Calculated properties

When Pb$_{2}$Ti$_{4}$O$_{9}$F$_{2}$ (#12) is calculated with r2SCAN+rVV10, the modulus of elasticity in shear is 63 GPa and the modulus of elasticity is 163 GPa. When Janus SnSeS (P3m1) is calculated with r2SCAN+rVV10, the modulus of elasticity in shear is 21 GPa and the modulus of elasticity is 53 GPa. We ran r²SCAN on lithium nickelate (#12) and found that its modulus of elasticity in shear is 83 GPa and its modulus of elasticity is 207 GPa. We ran r²SCAN on Mn$_{2}$AlC (#194) and found that its modulus of elasticity in shear is 111 GPa and its modulus of elasticity is 272 GPa. We ran r2SCAN+rVV10 on KSrP$_{3}$O$_{9}$ (#2) and found that its modulus of elasticity in shear is 28 GPa and its modulus of elasticity is 72 GPa. When Sc$_{3}$GaN (#221) is calculated with r²SCAN, the modulus of elasticity in shear is 95 GPa and the modulus of elasticity is 225 GPa. When Ni(OH)2 (P-3m1) is calculated with r2SCAN+U+rVV10, the modulus of elasticity in shear is 46 GPa and the modulus of elasticity is 115 GPa. When Bi2S6O21 (P-1) is calculated with r²SCAN, the modulus of elasticity in shear is 18 GPa and the modulus of elasticity is 45 GPa. We ran r²SCAN on Hf$_{2}$ZrNi$_{4}$Si$_{4}$ (#71) and found that its modulus of elasticity in shear is 122 GPa and its modulus of elasticity is 301 GPa. We ran r2SCAN+rVV10 on tricalcium arsenate (#166) and found that its modulus of elasticity in shear is 31 GPa and its modulus of elasticity is 85 GPa. When bismuthinite (bismuth trisulfide) is calculated with r2SCAN+rVV10, the modulus of elasticity in shear is 19 GPa and the modulus of elasticity is 49 GPa. When it is measured, the Young's modulus is 41.5 GPa. We ran r²SCAN on β-copper(II) pyrovanadate (#15) and found that its modulus of elasticity in shear is 30 GPa and its modulus of elasticity is 81 GPa. When SrNb$_{4}$O$_{6}$ (#123) is calculated with r²SCAN, the modulus of elasticity in shear is 119 GPa and the modulus of elasticity is 299 GPa. When zinc-blende BePo (F-43m) is calculated with r2SCAN+rVV10, the modulus of elasticity in shear is 35 GPa and the modulus of elasticity is 86 GPa. When Y4AsS3 (R-3m) is calculated with r²SCAN, the modulus of elasticity in shear is 52 GPa and the modulus of elasticity is 131 GPa. We ran r2SCAN+U+rVV10 on ScVO$_{3}$ (#62) and found that its modulus of elasticity in shear is 80 GPa and its modulus of elasticity is 214 GPa. We ran r2SCAN+U+rVV10 on CaCuF$_{4}$ (#140) and found that its modulus of elasticity in shear is 39 GPa and its modulus of elasticity is 102 GPa. When rhombohedral Cr2S3 (R-3) is calculated with r²SCAN, the modulus of elasticity in shear is 56 GPa and the modulus of elasticity is 133 GPa. We ran r²SCAN on MgV3O8 (P1) and found that its modulus of elasticity in shear is 60 GPa and its modulus of elasticity is 158 GPa. We ran r²SCAN on Nb$_{2}$Pt$_{3}$ (#139) and found that its modulus of elasticity in shear is 107 GPa and its modulus of elasticity is 281 GPa. When Tl2Te3 (C2/c) is calculated with r²SCAN, the modulus of elasticity in shear is 9 GPa and the modulus of elasticity is 23 GPa. We ran r²SCAN on Ti$_{3}$NbAl$_{2}$ (#164) and found that its modulus of elasticity in shear is 68 GPa and its modulus of elasticity is 175 GPa. We ran r2SCAN+U on tetragonal spinel copper(II) chromite and found that its modulus of elasticity in shear is 83 GPa and its modulus of elasticity is 218 GPa. We ran r²SCAN on LiSiB (#216) and found that its modulus of elasticity in shear is 143 GPa and its modulus of elasticity is 308 GPa.